## Cr1 Rb1 Se2 [R-3m, No. 166], ↑↓↑↓ spin order
optPBE-vdW results
maximum atom-resolved spin moment: 2.937 μB
energy relative to the ferromagnetically initialized state: 59.52 meV per Cr atom

## Am1 Cl1 O1 [P4/nmm, No. 129]
r²SCAN results
remark: doubtful
density of states within about 0.2 eV of the Fermi energy: 0.689 states/eV per atom
spin polarisation in the vicinity of the Fermi level: 100 %

## Ge1 Li2 Se4 Sr1 [I-42m, No. 121]
HSE06 results
strong-absorption onset (α = 10 μm⁻¹): 3.847 eV
R at 589 nm: 17.19 %
real part of the complex refractive index at 589 nm: 2.417
589 nm extinction coefficient: 0.000
real part of the complex refractive index at 193 nm: 2.632
193 nm extinction coefficient: 1.842

## Co3AgPt2Sb6 [R-3]
r²SCAN results
calculated VBM–CBM gap: 0.00 eV

## Pb4 Se3 Sr1 Te2 [Cm, No. 8], fixed CaPb4Te2Se3 cell
HSE06 results
nearest-neighbor distance averaged over all atoms: 3.072 angstrom
⟨d_NN⟩ (Sr site, 6-fold coordination): 3.165 angstrom

## alpha-NiS [P63/mmc]
LDA results
average volume per atom: 12.3 Å³ per atom
observed: volume = 13.60 Å³/atom (diffraction)

## Ga4 Mn1 Ni5 [P4/mmm, No. 123]
MACE-MPA-0 (machine-learned potential) results
lowest q = 0 optical phonon frequency ν_opt (minus sign if imaginary): 67.96 cm-1

## Mn1 Te1 [P4_2/mnm, No. 136], fixed ZnTe cell
TASK results
magnetic moment: 2.50 μ_B/atom

## C1 Si5 [C222, No. 21]
HSE06 results
calculated VBM–CBM gap: 0.41 eV

## CaNa2I4 [C2/m]
PBEsol results
remark: doubtful
average electron effective mass: 0.77 mₑ

## Ta4V5 [P-3m1], on the lattice of Ta4Nb5
LDA results
density of states within about 0.2 eV of the Fermi energy: 2.011 states/eV per atom
maximum atom-resolved spin moment: 0.000 μB

## alpha-NbPt3, under biaxial strain of +0.5% in the (100) plane
r²SCAN results
density of states within about 0.2 eV of the Fermi energy: 0.560 states/eV per atom
elastic strain energy: 1.098 meV atom⁻¹
average in-plane normal stress (+ tensile, − compressive): 2.271 GPa